Cu2SrO2 (I4_1/amd, #141) by HSE => calculated smallest direct band-gap energy Eg,dir 3.23 eV; vs experiment: band gap 3.3 eV (298 K)
chalcopyrite silver aluminum disulfide, with r2SCAN cell and atomic positions by LAK => calculated smallest direct band-gap energy Eg,dir 2.96 eV; vs experiment: band gap 3.13 eV (chalcopyrite)
CdDyCsSe3 (Cmcm, #63), lattice parameters and atomic positions from r2SCAN+rVV10 by G0W0 from PBE (remark: 4f levels left out) => calculated smallest direct band-gap energy Eg,dir 3.42 eV; vs experiment: band gap 2.57 eV (single crystal, (010) face)
BaEr2CuO5 (Pnma) by revPBE (remark: 4f levels left out) => calculated smallest direct band-gap energy Eg,dir 0.86 eV
half-Heusler BiPdGd by revPBE+D3 => calculated smallest direct band-gap energy Eg,dir 0.19 eV; vs experiment: band gap 0.08 eV (polycrystal, Arrhenius slope of high-temperature resistivity)
chalcopyrite copper aluminum sulfide, with r2SCAN cell and atomic positions by LC-ωPBE => calculated smallest direct band-gap energy Eg,dir 7.92 eV; vs experiment: band gap 3.5 eV (chalcopyrite)
Cs2CO3 (P21/c) by BLYP => calculated smallest direct band-gap energy Eg,dir 2.92 eV
CuInTe2 (I-42d) by r2SCANh => calculated smallest direct band-gap energy Eg,dir 1.02 eV; vs experiment: band gap 0.95 eV